Calculated properties

MgCu4Sn-type MgGdNi<sub>4</sub> by WC (remark: doubtful: the average over energy may be far from the value at the Fermi level itself, and can even change the other way) -> density of states within about 0.2 eV of the Fermi level 0.895 states/eV per atom
Zr<sub>2</sub>SiPb (No. 31), uniaxially strained by -1% along [010] by DFT (PBEsol) -> energy relative to the unstrained cell 0.669 meV/atom, uniaxial stress, positive in tension -1.008 GPa
CuZr (Cmcm) by DFT (LDA) -> formation energy -0.16 eV per atom
ordered InCl<sub>0.5</sub>I<sub>0.5</sub> (No. 123) by DFT (r2SCAN) -> hole mass (harmonic mean over directions) 0.235 m_e, shear modulus (Hill average) 5.20 GPa, Young's modulus (Hill average) 14.19 GPa, elastic constant C11 25.30 GPa, elastic constant C12 20.27 GPa
GaAlSb2 (P3m1) by WC -> formation energy -0.12 eV per atom
ZrWSn<sub>2</sub>S<sub>4</sub> (No. 187), +0.75% (0001) biaxial strain by DFT (LDA) -> density of states within about 0.2 eV of the Fermi level 0.313 states/eV per atom
SnZr2CGe2 (I-4m2) by LAK -> density of states within about 0.2 eV of the Fermi level 0.384 states/eV per atom
cubic perovskite yttrium orthoaluminate (No. 221), at 2 GPa by mBJ -> calculated smallest direct gap 4.651 eV
CuNiO<sub>2</sub> (No. 47) by DFT (PBE) -> density of states within about 0.4 eV of the Fermi level 0.436 states/eV per atom, largest spin moment on one atom 1.365 μB
ordered Rb<sub>0.75</sub>Cs<sub>0.25</sub>Cl<sub>0.75</sub>I<sub>0.25</sub> (No. 221), uniaxially strained by -2% along [110] by DFT (LDA) -> hole mass (harmonic mean over directions) 1.048 m_e, energy relative to the unstrained cell 0.639 meV/atom, uniaxial stress, positive in tension -0.270 GPa
AlW<sub>3</sub> (No. 10) by SevenNet-0 (machine-learned potential) -> formation energy -0.07 eV per atom
TaNbO<sub>5</sub> (No. 25) by DFT (r2SCAN) -> lattice constant a 3.833 Å, lattice constant b 12.98 Å, lattice constant c 3.920 Å, density 6.025 g/cm³, mean distance to the nearest neighbour 1.879 Å
Hf<sub>3</sub>Nb<sub>3</sub>CrN<sub>7</sub> (No. 8), -1.5% (010) biaxial strain by DFT (LDA) -> calculated band gap 0.00 eV
Ni<sub>3</sub>Pt<sub>2</sub>Mn (No. 123) by PET-OMat-S (machine-learned potential) -> shear modulus (Hill average) 75.07 GPa, Young's modulus (Hill average) 198.4 GPa, elastic constant C11 313.0 GPa, elastic constant C12 116.8 GPa, elastic constant C13 152.8 GPa, elastic constant C33 211.3 GPa
ZnPb<sub>3</sub>O<sub>4</sub> (No. 99), uniaxially strained by +1% along [100] by r2SCAN+rVV10 -> hole mass (harmonic mean over directions) 1.539 m_e, energy relative to the unstrained cell 0.105 meV/atom, uniaxial stress, positive in tension 0.148 GPa
HfTiO4 (P4/mmm), on the lattice of HfZrO4 by DFT (PBEsol) -> lowest optical phonon at the zone centre (negative if imaginary) -322.3 cm⁻¹
Hf<sub>6</sub>CoNi<sub>3</sub>Si<sub>6</sub> (No. 8), +1.5% (001) biaxial strain by SCAN -> density of states within about 0.4 eV of the Fermi level 0.489 states/eV per atom
TaAl (P4/mmm) by PBE+rVV10L -> volume 16.7 Å³ per atom
PdNi<sub>3</sub>Si<sub>2</sub> (No. 164) by DFT (PBE) -> density of states within about 0.2 eV of the Fermi level 0.558 states/eV per atom
CaCu<sub>3</sub>Pt<sub>4</sub>O<sub>12</sub> (No. 204) by MACE-MPA-0 (machine-learned potential) -> volume 11.0 Å³ per atom; vs expt.: volume = 10.50 Å³/atom (diffraction)
YSc<sub>4</sub>GaN<sub>6</sub> (No. 8) by SevenNet-0+D3(BJ) (machine-learned potential) -> volume 11.6 Å³ per atom
InAl<sub>2</sub>Sb<sub>3</sub> (No. 156) by PET-MAD-S 1.6 (machine-learned potential) -> elastic constant C44 20.48 GPa
Ga3PAsSb (Cm) by DFT (PBEsol) -> volume 23.5 Å³ per atom
Sc<sub>3</sub>SnN (No. 221) by PET-OMat-S (machine-learned potential) -> formation energy -1.19 eV per atom